Calculated properties

* Li2FeCoO4 (P2/m): AM05 (remark: doubtful: it includes the strain energy of another functional's geometry) formation energy -1.58 eV per atom
* monoclinic Na3BN2 (P21/c, no. 14): revTPSS hole mass (harmonic mean over directions) 3.170 m_e
* orthorhombic AlGa2In2N5 (C2221, no. 20), uniaxial strain ∥ [010]: +0.5%: GFN1-xTB (tight binding) volume 14.4 Å³ per atom
* CSi3 (P-4m2), at 6 GPa: PET-OMAD-S (machine-learned potential) lowest optical phonon at the zone centre (negative if imaginary) 214.0 cm⁻¹
* monoclinic AlGaSb2 (Cm, no. 8): PET-MAD-S 1.6 (machine-learned potential) elastic Debye temperature 264.3 K
* cubic BaFCl (F-43m, no. 216), P = 8 GPa: PBE+D3 volume 23.5 Å³ per atom; vs observed: BaFCl (P4/nmm) at ambient pressure: volume 23.25 Å³/atom (diffraction)
* rhombohedral TaLaSr2O6 (R-3, no. 148): r2SCAN (remark: doubtful: it includes the strain energy of another functional's geometry) formation energy -3.34 eV per atom
* monoclinic InY3N4 (C2/m, no. 12), ordering with C2/m symmetry, 46% of pairs unlike: HSE06 computed band gap 1.78 eV
* cubic Mn2Zr (Fd-3m, no. 227), keeping the ZrV2 lattice: revPBE magnetic moment 0.74 μB per atom
* monoclinic SnIn4Ag3 (Pm, no. 6), +2% uniaxial deformation along [001], cell otherwise fixed: MACE-MPA-0 (machine-learned potential) energy relative to the unstrained cell 1.218 meV/atom, uniaxial stress, positive in tension 0.808 GPa
* orthorhombic MoTiW2Se8 (Pmm2, no. 25), P = 1.5 GPa: r2SCAN+D3(BJ) longest distance from W to its first shell of neighbours 2.529 Å, change in volume -3.038 %
* cubic MnLi6Cl8 (Fm-3m, no. 225): MACE-MPA-0 (machine-learned potential) lowest optical phonon at the zone centre (negative if imaginary) 96.97 cm⁻¹